| Formula | Symmetry | Case | Functional | Remark | Result | observed |
|---|---|---|---|---|---|---|
| Pt3 S4 Tl2 | Immm | - | r2SCAN+rVV10 | - | shear elastic modulus 19 GPa; E 54 GPa | - |
| Cl1 P1 Zr1 | Pmmn | - | DFT-HSE06 | - | computed direct band gap 1.21 eV | - |
| Ag1 Cr1 Cs1 F6 | Imma | - | r2SCAN+rVV10 | - | total magnetic moment per atom 0.2 μB per atom | - |
| Au1 Mg2 | Pnma | - | DFT-r2SCAN | - | mass per unit volume 7.16 g/cm3; E_compound − E_competing phases -22 meV/atom; cohesive energy of the solid 2.80 eV atom⁻¹; N(EF) 0.34 per eV per atom | - |
| F2 I1 K2 Na1 | Pnma | - | DFT-r2SCAN | - | total magnetic moment per atom 0.0 μB per atom | - |
| Fr2 Mn1 Na1 O4 | P21/m | - | r2SCAN+U | the magnetic order is undecided | largest site-resolved magnetic moment 1.55 μB; μ0M 0.15 T; E(lowest non-FM order) − E(FM) 0.0 meV per magnetic atom | - |
| Fe2 K1 S3 | Cmcm | - | r2SCAN+rVV10 | - | heat of formation -0.9 eV atom⁻¹ | - |
| Bi1 In2 K1 O6 | C2/m | - | DFT-r2SCAN | - | shear elastic modulus 25 GPa; E 63 GPa | - |
| Mn4 Mo3 O13 | I-42m | - | DFT-PBE | - | cell volume per atom 17 Å3/atom | - |
| Ba2 Cu2 O5 | Pmmm | - | DFT-r2SCAN | the magnetic order is undecided | total magnetic moment per atom 0.1 μB per atom | - |
| Ca2EuSbN | P4/mmm | - | r2SCAN+U | - | divalent-to-trivalent valence transition energy 1.09 eV per ion; volumetric shrinkage −ΔV/V on valence change from 2+ to 3+ 5.2 % | - |
| TlUO3 | Pm-3m | - | r2SCAN, quasi-harmonic to first order | - | r²SCAN orientation-averaged coefficient of linear thermal expansion at 300 K 6.4 ppm/°C; linear thermal expansivity α averaged from 300 K to 1000 K using the r2SCAN meta-GGA 7.0 ppm/°C; Grüneisen γ (300 K, r²SCAN) 1.24 | - |
| Gd1 Lu1 O3 | R-3 | - | DFT-PBE | - | mass per unit volume 8.58 g/cm3; E_compound − E_competing phases 52 meV/atom; cohesive energy of the solid 6.89 eV atom⁻¹ | - |
| F6 V1 Zr1 | Fm-3m | - | DFT-PBE | - | cell volume per atom 17 Å3/atom | volume 16.74 Å³/atom (diffraction) |
| Br5 Cs1 Tl4 | C2/m | - | r2SCAN+rVV10 | - | heat of formation -1.2 eV atom⁻¹ | - |
| Au4 Li1 | I4/m | - | DFT-PBE | - | mass per unit volume 15.35 g/cm3; E_compound − E_competing phases 15 meV/atom; cohesive energy of the solid 3.04 eV atom⁻¹; N(EF) 0.26 per eV per atom | - |
| B3 Pr1 Si1 | I-4m2 | non-spin-polarized | DFT-PBE | - | cell volume per atom 13 Å3/atom | - |
| Ga1 Mn3 O6 | Ia-3 | - | r2SCAN+U | - | cell volume per atom 10 Å3/atom | - |
| antimony(III) oxide (Sb2O3) | I41cd | - | DFT-HSE06 | - | computed band gap 3.8 eV | Sb2O3 (Fd-3m): optical gap 4.0 eV (roughly, for indirect transitions, at an unstated temperature, by optical measurements) |
| F6 Na2 Ni1 Pd1 | Pc | - | r2SCAN+U | - | largest site-resolved magnetic moment 1.72 μB; μ0M 0.00 T; E(lowest non-FM order) − E(FM) -84 meV per magnetic atom | - |
| K4 Pt1 Se5 | Pmma | non-spin-polarized | r2SCAN+rVV10 | - | cell volume per atom 27 Å3/atom | - |
| U3Rh4Ge4 | Immm | - | DFT-r2SCAN | - | heat of formation -0.7 eV atom⁻¹ | - |
| gallium triiodide (GaI3) | Cmcm | - | r2SCAN+D4 | - | heat of formation -0.5 eV atom⁻¹ | formation enthalpy -239.3 kJ/mol (298.15 K) |
| Cl2 Cs1 O4 Sb3 | P1 | - | r2SCANh | - | heat of formation -1.5 eV atom⁻¹ | - |